ScCuSeTe (R-3m) | DFT-HSE06 | calculated band gap 1.4 eV
In2AlNAs2 (Cm) | DFT-r2SCAN | lowest Γ-point phonon frequency excluding acoustic modes (imaginary reported as negative) 69.30 cm-1
Ta2NbCN2 (Pm), +3% shear strain between [100] and [010] | PET-OMat-S (machine-learned potential) | strain energy per atom 5.007 meV atom⁻¹ | shear component of the stress tensor 4.542 GPa
Sn5Ge4C3 (Cm) | DFT-PBEsol (remark: doubtful) | near-Fermi-level density of states (DOS, window half-width ≈ 0.4 eV) 0.305 states/eV per atom
BeCuGaS3 (Cm) | PBEsol+D3(BJ) | volume per atom 17 Å^3/atom
RbMgBiCl6 (P312) | AM05 (remark: doubtful: it includes the strain energy of another functional's geometry) | heat of formation -1.5 eV/atom
Ti6Zn4AlCd (C2/m) | WC (remark: doubtful: it includes the strain energy of another functional's geometry) | energy of mixing ΔE_mix (reference states: Ti3Zn2Cd and Ti3Zn2Al, both in space group Cmmm) 0.099 meV atom⁻¹
Cu2ZrAs2 (P-3m1) | DFT-PBEsol | volume per atom 17 Å^3/atom
Zr2VC (P-6m2) | DFT-PBEsol (remark: without LO-TO splitting) | highest phonon wavenumber at q = 0 (without LO–TO splitting) 604 cm-1
Cs2Na2SeTe (P4mm) | MS-PBEl | heat of formation -1.1 eV/atom
Mg3ZnS4 (R-3m), at the lattice parameters of Mg3ZnSe4 | DFT-HSE06 | calculated band gap 2.5 eV
CsRbH2Cl4 (I422) | DD-RSH-CAM+SOC | calculated direct gap E_g,dir 8.956 eV
tetragonal rutile vanadium(IV) oxide, +2% axial strain in the [110] direction | HSE12s | lowest Γ-point phonon frequency excluding acoustic modes (imaginary reported as negative) -359.0 cm-1
KLi2P (R3m) | SCAN (remark: doubtful: it includes the strain energy of another functional's geometry) | heat of formation -0.7 eV/atom
TaRu2Si (P4/mmm) | rev-vdW-DF2 | near-Fermi-level density of states (DOS, window half-width ≈ 0.2 eV) 0.632 states/eV per atom | average electron speed at the Fermi level 4.623 10⁵ m/s
Tl3VO4 (Imm2), +1.5% uniaxial strain along [100] | GW (G₀W₀@HSE06) (remark: doubtful: the step to a band edge, which was taken from another method's bands, may not hold here) | calculated band gap 3.7 eV
CrMo2Co6Zn3 (Cmmm) | DFT-PBEsol | volume per atom 12 Å^3/atom
Pd6GeSi2 (P-6) | DFT-r2SCAN | unit-cell edge length a 6.549 Å | unit-cell edge length c 3.495 Å | ρ 9.813 g/cm³ | mean nearest-neighbour (NN) spacing 2.481 Å
LaYPd2 (Fm-3m) | PET-OMat-S (machine-learned potential) | Voigt–Reuss–Hill shear modulus 18.74 GPa | VRH Young's modulus 51.98 GPa | elastic constant C11 112.8 GPa | elastic constant C12 58.63 GPa | elastic constant C44 14.60 GPa | Hill-averaged Poisson ratio 0.387
Ba4SiGeS4Se4 (Pm), +0.75% axial strain in the [010] direction | r2SCAN+D3(BJ)-ATM | volume per atom 29 Å^3/atom
Cu2HgBr3I (P1) | PET-OMAD-S (machine-learned potential) | Voigt–Reuss–Hill shear modulus 7.43 GPa | VRH Young's modulus 19.62 GPa | Hill-averaged Poisson ratio 0.321 | longitudinal wave velocity of the polycrystalline aggregate 2.196 km/s | polycrystalline shear wave velocity 1.128 km/s | θ_D^el 123.5 K
Al2Pt (I4/mcm) | r2SCAN+rVV10 | near-Fermi-level density of states (DOS, window half-width ≈ 0.4 eV) 0.362 states/eV per atom
tetradymite-type Bi2Te2Se, -3% axial strain in the [1-100] direction | PET-OMat-S+D3(BJ) (machine-learned potential) (remark: without LO-TO splitting) | highest phonon wavenumber at q = 0 (without LO–TO splitting) 153 cm-1 [observed: Bi2Te2Se (R-3m): highest zone-centre phonon = 155 cm⁻¹ (at 10 K, by Raman scattering, on a single crystal)]
WMo2S2Se4 (Cm) | DFT (LDA) | calculated band gap 0.9 eV
InGa3Al3P7 (R3m) | DFT-r2SCAN | heat of formation -0.6 eV/atom
WPt5 (P-62m), +3% uniaxial strain along [1-100] | DFT-PBEsol | lowest Γ-point phonon frequency excluding acoustic modes (imaginary reported as negative) 73.63 cm-1
LuTaN2O (Pmc21) | MACE-MPA-0 (machine-learned potential) | volume per atom 13 Å^3/atom
Ga5PAsSb3 (R3m), +1% axial strain in the [11-20] direction | PET-OMat-S (machine-learned potential) | volume per atom 27 Å^3/atom
Ge3As4 (P-43m) | DFT-r2SCAN | calculated band gap 0.4 eV
Pb2H2O2ClBr (P3m1) | DFT-HSE06 | ρ 5.924 g/cm³ | mean nearest-neighbour (NN) spacing 1.825 Å | unit-cell edge length a 4.216 Å | unit-cell edge length c 10.27 Å | average nearest-neighbor distance at the 3-coordinate Pb site 2.514 Å
lanthanum lutetium oxide (LaLuO3) (Pmn21) | DFT-PBEsol | calculated band gap 2.4 eV [observed: LaLuO3 (perovskite, Pnma): optical gap = 5.6 eV]
CdLaAg2 (R-3m) | DFT-PBEsol (remark: without LO-TO splitting) | highest phonon wavenumber at q = 0 (without LO–TO splitting) 141 cm-1